We ran GFN1-xTB (tight binding) on a 2D slab of MoS2 (biaxially strained in plane by +0.5%) and found that its computed band-gap energy is 1.16 eV.
Measurements on unstrained SiC (hexagonal, P63mc) find a band gap of 2.86 eV (single crystal, 300 K, indirect, optical absorption). We ran r²SCAN on 10H-SiC (P3m1) (+3.6% uniaxial strain along [1-100], other dimensions held) and found that its computed band-gap energy is 2.17 eV.
In the lab, unstrained PbSnS2 (Pnma) shows an optical gap of 1.05 eV. When PbSnS2 (R-3m) ((11-20) biaxial strain, ε = +1.5%) is calculated with PBEsol, the computed band-gap energy is 0.00 eV.
We ran HSE06 on SrZnSn2O6 (R3) and found that its computed band-gap energy is 3.38 eV.
When NbVO4 (I4_1md) (-4.5% [001] uniaxial strain) is calculated with PBEsol, the computed band-gap energy is 0.00 eV.
We ran HSE06 on CuMnO2 (P-1) (at 5 GPa) and found that its computed band-gap energy is 2.09 eV.
We ran SCAN on Ba3IrMn2O9 (R3m) and found that its computed band-gap energy is 0.00 eV.
We ran PBE on LiV3Se6 (P-3m1) and found that its computed band-gap energy is 0.00 eV.
When Zr3ScN (Cmcm) is calculated with optB88-vdW, the computed band-gap energy is 0.00 eV.
We ran optB88-vdW on a 2D slab of ZrHfS2Se2 and found that its computed band-gap energy is 0.76 eV.
When Pb4SSeTe2 (C2) is calculated with HSE06, the computed band-gap energy is 1.06 eV.
We ran GFN1-xTB (tight binding) on spinel LiTi2O4 ((001) biaxial strain, ε = -1.5%) and found that its computed band-gap energy is 0.00 eV.
When Pb2ScNbO6 (alloy, Pm-3m) is measured, the band gap is 3.2 eV (optical absorption edge). When Pb2ScNbO6 (Pmm2) is calculated with PBE, the computed band-gap energy is 2.28 eV.
When Pb2MnHgO4 (P4/mmm) (under an applied pressure of 7.5 GPa) is calculated with HSE06, the computed band-gap energy is 0.31 eV.
We ran r²SCAN on MgHg2Te3 (I-4m2) (-0.8% uniaxial strain along [110]) and found that its computed band-gap energy is 0.46 eV.
When SnGeS2 (Pmn2_1) is calculated with PBEsol0, the computed band-gap energy is 2.04 eV.
When MnTiO3 (R3c) (+1.5% biaxial strain in the (0001) plane) is calculated with mBJ, the computed band-gap energy is 1.84 eV.
When Ag2Cu3NiAl2 (R3m) (at 3 GPa) is calculated with LDA, the computed band-gap energy is 0.00 eV.
When Sn2SSe (Pmn2_1) ((010) biaxial strain, ε = -1%) is calculated with HSEsol, the computed band-gap energy is 0.92 eV.
Measurements on GaAs0.5Sb0.5 (alloy, F-43m) find a band gap of 0.81 eV. When Ga2SbAs (P-4m2) is calculated with r²SCAN, the computed band-gap energy is 0.39 eV.
When GeSi3O8 (P2/m) is calculated with GW (G₀W₀@PBE), the computed band-gap energy is 6.10 eV.
As measured, Si0.5Ge0.5 (alloy, amorphous) has an optical gap of 1.43 eV (film, hydrogenated a-Si,Ge:H, about 50 at.% Ge, magnetron sputtered, Tauc plot). We ran PBE on zinc-blende SiGe (F-43m) (-0.8% biaxial strain in the (001) plane) and found that its computed band-gap energy is 0.47 eV.
When unstrained ZnGeN2 (Pna21) is measured, the band gap is 3.2 eV. When ZnGeN2 (R-3m) ((10-10) biaxial strain, ε_∥ = +1.5%, ε_⊥ = 0) is calculated with PBEsol, the computed band-gap energy is 0.63 eV.
When ScIn3N4 (Pm-3m) ((001) biaxial strain, ε = -1.5%) is calculated with HSE06, the computed band-gap energy is 1.31 eV.